Calculations on a F atom occupying an O lattice site (3-fold site) in monoclinic sodium bismuth titanate (#12) (1 in 18) with revPBE yield a calculated max. energy gap near EF of 2.489 eV and a calculated E_LUMO − E_HOMO of 0.440 eV. As measured, undoped Bi0.5Na0.5TiO3 (rhombohedral perovskite, R3c) has a band gap of 3.3 eV.
Calculations on Mg substituting for Sc in Sc2Ge2S5 (P-3m1) (1 in 8) with optB88-vdW yield a calculated max. energy gap near EF of 1.107 eV and a calculated E_LUMO − E_HOMO of 0.000 eV.
Calculations on tetragonal Cl8 Li6 Mg1 (#139) with HSE06@PBE yield a calculated max. energy gap near EF of 7.575 eV and a calculated E_LUMO − E_HOMO of 7.575 eV.
Calculations on the neutral Se vacancy (site 5 of 7) in trigonal Bi1 Ge1 Sb3 Se7 (#156) (36-atom cell) with DFT-LDA yield a calculated max. energy gap near EF of 0.378 eV and a calculated E_LUMO − E_HOMO of 0.378 eV.
With SCAN, we obtain for ScAl2N3 (P-3m1) a calculated max. energy gap near EF of 2.401 eV and a calculated E_LUMO − E_HOMO of 2.401 eV.
With GFN1-xTB (tight binding), we obtain for a neutral Pt vacancy (next to 6 S) in a sheet of Pt4SeS7 (36-atom cell) a calculated max. energy gap near EF of 1.203 eV and a calculated E_LUMO − E_HOMO of 0.053 eV.
Calculations on a Sn atom occupying an In lattice site (4-fold site) in monoclinic Al1 In1 O3 (#8) (16.7% Sn) with GGA-PBEsol yield a calculated max. energy gap near EF of 1.675 eV and a calculated E_LUMO − E_HOMO of 0.000 eV.
With MS2, we obtain for neutral Sb on the As site in cubic Al4 As1 Sb3 (#215) (32-atom cell) a calculated max. energy gap near EF of 1.377 eV and a calculated E_LUMO − E_HOMO of 1.377 eV.